DFT results

formula	space group	case	functional	remark	result	expt.
InZnSiN3	Cc	-1.2% biaxial strain in the (001) plane	DFT-r2SCAN	-	lattice constant a 9.632 Å; lattice constant b 5.573 Å; lattice constant c 5.210 Å; density 5.946 g/cm³; mean distance to the nearest neighbour 1.836 Å; shortest distance from In to its first shell of neighbours 2.104 Å	-
Ga3PSb2	Imm2	biaxial ε_∥ = -3.6%, (010) plane	WC	doubtful: the gap is so narrow that the bands may be crossed or inverted	calculated smallest direct gap 0.108 eV	-
cobalt pentlandite (Co9S8)	-	-	DFT-PBEsol	-	volume 13 Å³ per atom	volume 14.39 Å³/atom (diffraction)
Y2Re4SnGeC2	Amm2	-	WC	doubtful: it includes the strain energy of another functional's geometry	formation energy -0.1 eV per atom	-
Pb2SnGeS4	-	2D form	DFT-PBEsol	doubtful	electron affinity 2.7 eV	-
Zn2GaIn3O8	R-3m	-	MACE-MPA-0 (machine-learned potential)	-	shear modulus (Hill average) 59.02 GPa; Young's modulus (Hill average) 155.0 GPa; elastic constant C11 222.0 GPa; elastic constant C12 98.86 GPa; elastic constant C13 91.42 GPa; elastic constant C33 239.6 GPa	-
MoWS4	-	2D form	DFT-PBE	-	formation energy -0.9 eV per atom	-
Hf2Nb3CN4	Cm	-	DFT-PBEsol	-	shortest distance from N to its first shell of neighbours 2.153 Å; longest distance from N to its first shell of neighbours 2.369 Å	-
K3Mo2O7Br	P63/mmc	-	PET-OMat-S (machine-learned potential)	-	volume 20 Å³ per atom	-
zinc metasilicate	Imm2	-	SevenNet-l3i5+D3(BJ) (machine-learned potential)	-	volume 9 Å³ per atom	ZnSiO3 (C2/c): volume 11.05 Å³/atom (diffraction)
Pb2SnTiO6	P4mm	-	DFT-r2SCAN	doubtful: it includes the strain energy of another functional's geometry	formation energy -2.1 eV per atom	-
Mg4ZrSnO8	P2/m	+4.5% biaxial strain in the (001) plane, other dimensions held	rev-vdW-DF2	-	calculated band gap 2.9 eV	-